Calculations on a (100)-oriented ordered Hf0.5Ti0.5O2 surface (I-4m2) (3.9 Å film) with PBEsol+U yield a VBM depth below vacuum of 7.29 eV.
Calculations on a sheet of Hf3Zr2S10 (C2/m) (2 layers) with PBE+D3(BJ) yield a VBM depth below vacuum of 6.35 eV.
With r2SCAN meta-GGA, we obtain for the (001) surface of HfVO4 (P21) (9.9 Å film) a VBM depth below vacuum of 2.94 eV.
Calculations on a (010)-oriented SnPb4Se5 surface (R-3m) (4.3 Å film) with HSE06 hybrid DFT yield a VBM depth below vacuum of 5.03 eV.
With DFT (PBEsol), we obtain for a (11-20)-oriented CuPt-ordered InAs0.5Sb0.5 surface (6.7 Å film) a VBM depth below vacuum of 4.76 eV.
With HSE06 hybrid DFT, we obtain for a (10-10)-oriented Na3Cl2I surface (P-3m1) (11.0 Å film) a VBM depth below vacuum of 6.44 eV.
With DFT-LDA, we obtain for a (0001)-oriented α-quartz SiO2 surface (P3_121) (9.1 Å film) a VBM depth below vacuum of 8.66 eV. When SiO2 (amorphous) is measured, the ionisation energy is 9.4 eV.
Calculations on a nanosheet of Ga2AlIn3S3Se3 (Cm) (3 layers) with PBE+D3(BJ) (remark: doubtful) yield a VBM depth below vacuum of 4.93 eV.
Calculations on a (110)-oriented zinc blende GaAs surface (18.3 Å film) with DFT (PBE) yield a VBM depth below vacuum of 4.90 eV. In the lab, the (110) surface of GaAs (F-43m) shows an ionisation energy of 5.47 eV ((110) face).
With DFT-LDA, we obtain for a (11-20)-oriented AlGaNAs surface (P3m1) (3.5 Å film) a VBM depth below vacuum of 5.47 eV.
Calculations on a slab cut parallel to the (10-10) plane of ZnS (about 13 Å thick, with O for the outermost S) with HSE06@PBE yield a VBM depth below vacuum of 6.43 eV.
With DFT (PBE), we obtain for the (010) surface of orthorhombic BaI2 (Pnma) (10.9 Å film) a VBM depth below vacuum of 6.66 eV.